Calculated properties

[r²SCAN linear response, mean field] CsRbNi2I6 (P6_3/mmc, No. 194), transition: Néel: mean-field Néel temperature by linear response = 423 K
[PBE] LuReO2N2 (Cmcm): formation energy = -1.45 eV per atom
[r2SCAN] FeNi3C (Pm-3m, No. 221): volume = 10.4 Å³ per atom
[r²SCAN+U] CrVO5 (P4/n): magnetic moment = 0.00 μB per atom
[r2SCAN] MgMnPt (Pnma, No. 62): magnetic moment = 0.00 μB per atom
[HSE06] RbSiF5 (R32, No. 155): calculated least direct gap = 8.89 eV
[r²SCAN+rVV10] lithium perchlorate (P2_1/m, No. 11): density = 2.50 g/cm³, energy above competing phases = 64 meV/atom, cohesive energy = 3.07 eV/atom; vs experiment: LiClO4 (Pnma): density = 2.43 g/cm³ (298 K)
[r2SCAN] Na2PtP (P6_3/mmc, No. 194): calculated band gap = 0.00 eV
[r2SCAN] Mn6FeAlSi2 (Cmcm, No. 63): density = 6.01 g/cm³, cohesive energy = 3.90 eV/atom, states at Fermi level = 0.38 per eV per atom
[HSE06] Ba2ScTaS6 (P-3m1, No. 164): calculated band gap = 0.59 eV
[vdW-DF-cx] cotunnite-type calcium dichloride (Pnma, No. 62): magnetic moment = 0.00 μB per atom
[r2SCAN] half-Heusler TiIrAs (F-43m, No. 216): volume = 17.1 Å³ per atom
[r2SCAN] Na2W2Mo2O13 (Fmm2): formation energy = -2.19 eV per atom
[DD-RSH-CAM with spin-orbit coupling] rock-salt CsH (Fm-3m): calculated band gap = 4.85 eV; vs experiment: band gap = 4.4 eV (at zero pressure)
[r²SCAN+rVV10] Sn2(BF4)ClF2 (C2/m, No. 12): formation energy = -2.51 eV per atom
[r2SCAN] TlInS2 (I-4m2): volume = 26.4 Å³ per atom; vs experiment: TlInS2 (P63/mmc): volume = 23.63 Å³/atom (diffraction)